Simulation summary

Task: estimate the LDA result for Ge substituting for Ga (4-fold site) in Sr2Pt4Ga3Si in C222 (1 in 9).
Answer: electronic DOS in a window of about ±0.4 eV centered on the Fermi energy 0.444 states/eV per atom

Task: estimate the HSE06 result for a (100)-oriented Sr3SiO surface in Pnma (slab thickness = 14.1 Å).
Answer: calculated lowest direct bandgap 0.423 eV
Experiment gives bulk Sr3SiO (Pnma) a band gap of 0.84 eV (powder, diffuse reflectance).

Task: estimate the HSEsol result for a neutral O interstitial in Cs4FeO3 in P-1 (32-atom cell) (remark: doubtful).
Answer: calculated widest band gap in the vicinity of the Fermi level 1.531 eV

Q: What does PBEsol give for a neutral Cl interstitial in Cs2SeF2Cl4 in I4/mmm (36-atom cell, from the pure elements) (remark: doubtful)?
A: The formation enthalpy is 0.86 eV.

Q: What does r2SCAN give for RuTlCs2F6 in Fm-3m?
A: The volume is 20.0 Å3/atom.

Task: estimate the HSE06 result for a neutral gallium vacancy defect (Vac(Ga)) (next to 1 In and 3 Te) in a sheet of Ga3In3STe5 (supercell size: 60 atoms) (remark: doubtful).
Answer: ionization energy 5.58 eV

Q: What does r2SCAN give for a neutral lanthanum vacancy defect (Vac(La)) (next to 3 S and 3 Se) in La8GeSe4S3 in R-3m (32-atom simulation cell, with respect to the elemental phases)?
A: The formation enthalpy is 2.32 eV.

Task: estimate the r2SCAN+rVV10 result for AlNi4 in I4/m.
Answer: volume 10.8 Å3/atom

Q: What does HSE06 give for a (100)-oriented Zn2MgS2Te surface in Imm2 (slab thickness = 6.0 Å)?
A: The CBM depth below vacuum is 3.15 eV.

Task: estimate the M06-SX result for Zn4Mg2S5Se in Cm.
Answer: calculated widest band gap in the vicinity of the Fermi level 3.544 eV and calculated energy gap between occupied and unoccupied states 3.544 eV

Q: What does PET-OMAD-S (machine-learned potential) give for Pd5HfSi in Cmmm?
A: The volume is 15.3 Å3/atom.

Q: What does r2SCAN+D3(BJ) give for a scandium dopant on a titanium site (Sc(Ti)) in TiSe2O6 in R3 (substituted fraction x = 1/4) (remark: doubtful)?
A: The c-axis length is 18.09 Å.

Task: estimate the HSE06 result for a neutral cadmium vacancy defect (Vac(Cd)) (site 2 of 4) in Cd7PbS8 in Amm2 (supercell size: 32 atoms) (remark: doubtful: the run may have ended in a false, metastable or unconverged electronic or spin state).
Answer: calculated widest band gap in the vicinity of the Fermi level 1.287 eV and calculated energy gap between occupied and unoccupied states 0.000 eV

Q: What does HSE06 give for Y4MgTe5 in I4/m?
A: The calculated bandgap is 0.00 eV.

Task: estimate the BEEF-vdW result for a neutral tungsten vacancy defect (Vac(W)) in Ni2RuW in P4/mmm (32-atom simulation cell, with respect to the elemental phases) (remark: doubtful: it includes the strain energy of another functional's geometry).
Answer: formation enthalpy 0.96 eV

Q: What does PBEsol give for a tin dopant on a gallium site (Sn(Ga)) in Ga2InBa5 in Fmmm (substituted fraction x = 1/8)?
A: The ΔE_sub is -0.91 eV.

Q: What does r2SCAN give for the (001) surface of LaPdSn2 in Cmcm (6.9 Å film)?
A: The surface energy per unit area is 0.91 J m⁻².

Q: What does HSE06 give for a ruthenium dopant on a zinc site (Ru(Zn)) in zinc-blende ZnSe in F-43m (substituted fraction x = 1/16) (remark: doubtful: it includes the strain energy of another functional's geometry)?
A: The ΔE_sub is 3.30 eV.

Task: estimate the PBEsol result for ordered InAs0.4Sb0.6 in Cm.
Answer: formation enthalpy -0.11 eV per atom

Task: estimate the r2SCAN result for a neutral gold interstitial (Au(i)) in MnAuCs2Br6 in I4/mmm (supercell size: 30 atoms).
Answer: calculated widest band gap in the vicinity of the Fermi level 0.879 eV and calculated energy gap between occupied and unoccupied states 0.000 eV

Q: What does HSE06 give for a hafnium dopant on a niobium site (Hf(Nb)) (site 2 of 4) in Nb4VO12 in P1 (substituted fraction x = 1/8)?
A: The cell length a is 5.096 Å, the unit-cell parameter b is 5.522 Å, the c-axis length is 7.716 Å, the mean dopant–neighbour distance over the 6 closest atoms is 2.084 Å and the volume change per atom is 0.623 %.

Q: What does HSE06 give for Nb7Mo5 in Cmmm?
A: The electronic DOS in a window of about ±0.4 eV centered on the Fermi energy is 0.713 states/eV per atom.

Q: What does OFR2 give for CuFe2ZrHf in Cc (remark: doubtful: it includes the strain energy of another functional's geometry)?
A: The formation enthalpy is -0.07 eV per atom.

Q: What does PET-OMat-S (machine-learned potential) give for ordered NbW0.5Mo0.5 in P4/mmm?
A: The modulus of rigidity (Hill average) is 56.46 GPa, the Hill-averaged Young's modulus is 156.0 GPa, the c11 is 336.6 GPa, the c12 is 160.6 GPa, the c13 is 160.9 GPa and the c33 is 338.4 GPa.

Task: estimate the PBEsol result for a titanium dopant on a vanadium site (Ti(V)) in Ni9VMg2 in P4/mmm (substituted fraction x = 1/4).
Answer: ΔE_sub -0.73 eV

Task: estimate the HSEsol result for a (110)-oriented VRb2F2Cl4 surface in C2/m (slab thickness = 16.8 Å).
Answer: net spin moment 0.11 Bohr magnetons per atom

Q: What does r2SCAN+SOC give for Cu4Ca2GeAs3 in C222?
A: The electronic DOS in a window of about ±0.4 eV centered on the Fermi energy is 0.273 states/eV per atom.

Task: estimate the r2SCAN result for a selenium dopant on an oxygen site (Se(O)) (3-fold site) in Bi2RuNaO6 in R3 (substituted fraction x = 1/18).
Answer: electronic DOS in a window of about ±0.4 eV centered on the Fermi energy 0.463 states/eV per atom

Q: What does HSE06 give for an oxygen dopant on a fluorine site (O(F)) (7-fold site) in Ag6SrF8 in R-3 (substituted fraction x = 1/24) (remark: doubtful)?
A: The calculated widest band gap in the vicinity of the Fermi level is 1.067 eV.

Task: estimate the HSE06 result for MoPbCaO5 in Imm2.
Answer: median of the optical transition energies 7.807 eV

Task: estimate the HSE06 result for a neutral hydrogen interstitial (H(i)) in ordered In0.875Ga0.125Sb in Pmm2 (supercell size: 32 atoms).
Answer: calculated energy gap between occupied and unoccupied states 0.000 eV

Task: estimate the HSE12s result for Pt9NbZr2 in P4/mmm (remark: doubtful: the average over energy may be far from the value at the Fermi level itself, and can even change the other way).
Answer: electronic DOS in a window of about ±0.4 eV centered on the Fermi energy 0.500 states/eV per atom